Pb4Hf3TiO12 [Pm]
functional: SevenNet-l3i5 (machine-learned potential)
formation energy from the elements: -2.51 eV atom⁻¹

cubic SrFeO3
functional: PBEsol+DMFT
largest long-lived d-shell local moment in the paramagnetic state: 3.702 Bohr magnetons
maximum instantaneous local moment of a d shell: 3.869 Bohr magnetons

cubic ScIrRh6 [Fm-3m], substitutional zirconium on the scandium site, 1 in 4
functional: BLYP
density of electronic states g(E) within roughly 0.4 eV on either side of the Fermi level: 0.939 states/eV per atom

TaWMo4RuIr [Pmm2]
functional: HSE06 hybrid DFT
formation energy from the elements: -0.07 eV atom⁻¹

fergusonite LaNbO4 [C2/c]
functional: PBE0
remark: doubtful: this method may have relaxed the cell to another structure than the given one
calculated maximum bandgap in the neighbourhood of the Fermi energy: 6.469 eV
calculated E_gap (HOMO-LUMO): 6.469 eV
experiment: band gap 4.35 eV (monoclinic fergusonite, powder, UV-vis diffuse reflectance)

RbKPb2I6 [R3], Te substituting for I (site 1 of 2), 1 in 18
functional: CAM-B3LYP
remark: doubtful
calculated maximum bandgap in the neighbourhood of the Fermi energy: 3.627 eV

hexagonal PtPd [P-6m2], neutral vacancy on the palladium sublattice, 36-atom cell
functional: optPBE-vdW
density of electronic states g(E) within roughly 0.4 eV on either side of the Fermi level: 1.679 states/eV per atom

monoclinic Mg2Pd5Au5 [C2/m], neutral vacancy on the gold sublattice (next to 3 Au, 2 Mg and 7 Pd), 36-atom cell, from the pure elements
functional: r²SCAN+rVV10
defect formation enthalpy ΔHf: 1.57 eV

Cs2NaVF6 [R-3m]
functional: DFT (PBEsol)
largest atomic spin magnetic moment: 1.621 Bohr magnetons

Mg2IrInO6 [R3], Ru substituting for Ir, 1 in 4
functional: r2SCAN meta-GGA
remark: not the ground state; doubtful: the cells may differ in a second way, such as a distortion that only some of them made, so their differences needn't come from the stated change
substitutional energy: -1.37 eV

tetragonal YScIn2N4(1 1 0) surface [P4mm], 7.0 Å film
functional: DFT-LDA
remark: doubtful: it includes the strain energy of another functional's geometry
γ_surf: 1.12 J/m^2

Ga5Ge [Cmmm], (100) surface, 11.7 Å film
functional: HSE06 hybrid DFT
remark: doubtful
density of electronic states g(E) within roughly 0.2 eV on either side of the Fermi level: 0.355 states/eV per atom

orthorhombic BaPtAl2 [Cmcm], neutral vacancy on the barium sublattice, 32-atom cell
functional: r2SCAN meta-GGA
density of electronic states g(E) within roughly 0.4 eV on either side of the Fermi level: 0.470 states/eV per atom

CaGaAl2, film with its surfaces parallel to the (001) planes, about 11 Å thick (on the ordered crystal's own axes), with In for the outermost Al
functional: DFT (PBEsol)
calculated E_gap: 0.00 eV

monoclinic SrAu2Sn2(0 1 0) surface [P21/m], 4.6 Å film
functional: r2SCAN meta-GGA
density of electronic states g(E) within roughly 0.2 eV on either side of the Fermi level: 0.456 states/eV per atom

monoclinic InGa5N4As2 [Cm]
functional: HSE12s
density of electronic states g(E) within roughly 0.4 eV on either side of the Fermi level: 0.031 states/eV per atom

Y3Fe2Ge7 [P2/m], neutral Fe interstitial, 24-atom cell
functional: r2SCAN meta-GGA
density of electronic states g(E) within roughly 0.4 eV on either side of the Fermi level: 0.473 states/eV per atom
spin polarization near EF: -15.93 %
net μ_spin per cell: 7.379 Bohr magnetons
largest atomic spin magnetic moment: 1.920 Bohr magnetons

Ti2InN [P63/mmc], Nb substituting for In, 1 in 8
functional: r²SCAN+D3(BJ)
density of electronic states g(E) within roughly 0.4 eV on either side of the Fermi level: 0.524 states/eV per atom

rhombohedral In2O3
functional: MACE-MPA-0 (machine-learned potential)
mean atomic volume: 13.2 Å³/atom
experiment: volume 12.61 Å³/atom (diffraction)

rhombohedral CdHg3Te4(11-20) surface [R3m], 11.5 Å film
functional: r2SCAN meta-GGA
calculated E_gap: 0.82 eV

tetragonal Co2HfSi2 [I4/mmm], substitutional rhodium on the silicon site, 1 in 10
functional: HSE06 hybrid DFT
density of electronic states g(E) within roughly 0.4 eV on either side of the Fermi level: 0.324 states/eV per atom

half-Heusler MgPdSb(1 1 0) surface, 15.5 Å film
functional: r2SCAN meta-GGA
remark: doubtful
density of electronic states g(E) within roughly 0.2 eV on either side of the Fermi level: 0.411 states/eV per atom

tetragonal In2Al3PAs4 [I-4m2], neutral vacancy on the aluminum sublattice (next to 2 As and 2 P), 30-atom cell, from the pure elements
functional: r²SCAN+D3(BJ)-ATM
remark: doubtful: it includes the strain energy of another functional's geometry
defect formation enthalpy ΔHf: 4.96 eV

alpha-GeS, substitutional tungsten on the germanium site, 1 in 16
functional: DFT-LDA
remark: doubtful: the moment doesn't fit the electron count, so bands are partly filled on this k-mesh
net μ_spin per cell: 2.617 Bohr magnetons
largest atomic spin magnetic moment: 1.416 Bohr magnetons

orthorhombic InAl3P3As [Pmm2], neutral phosphorus on the indium site, 32-atom cell
functional: DFT (PBEsol)
remark: doubtful
calculated E_gap (HOMO-LUMO): 0.000 eV

tetragonal LaCu4P3 [P4/mmm], neutral phosphorus on the copper site, 32-atom cell, from the pure elements
functional: r2SCAN meta-GGA
defect formation enthalpy ΔHf: 1.50 eV

monoclinic RuAsSe(1 1 0) surface [P21/c], 8.2 Å film
functional: revTPSS
ionization potential (IP): 4.97 eV

ThOsSi3 [I4mm], (100) surface, 6.3 Å film
functional: HSE06 hybrid DFT
work function: 4.16 eV

trigonal La2Fe3(10-10) surface [P-3m1], 7.0 Å film
functional: r2SCAN meta-GGA
density of electronic states g(E) within roughly 0.2 eV on either side of the Fermi level: 0.763 states/eV per atom
spin polarization near EF: -21.95 %
largest atomic spin magnetic moment: 2.405 Bohr magnetons

cubic Y3GaO [Pm-3m]
functional: r2SCAN meta-GGA
density of electronic states g(E) within roughly 0.4 eV on either side of the Fermi level: 0.581 states/eV per atom

L10 CoPt [P4/mmm], substitutional bismuth on the platinum site, 1 in 16
functional: DFT (PBEsol)
density of electronic states g(E) within roughly 0.4 eV on either side of the Fermi level: 1.178 states/eV per atom
spin polarization near EF: -58.42 %
net μ_spin per cell: 34.4 Bohr magnetons
largest atomic spin magnetic moment: 1.881 Bohr magnetons

tetragonal In5P4As [I-4], neutral vacancy on the indium sublattice (next to 1 As and 3 P), 30-atom cell
functional: r2SCAN meta-GGA
remark: doubtful: the moment doesn't fit the electron count, so bands are partly filled on this k-mesh
net μ_spin per cell: 2.25 Bohr magnetons
largest atomic spin magnetic moment: 0.309 Bohr magnetons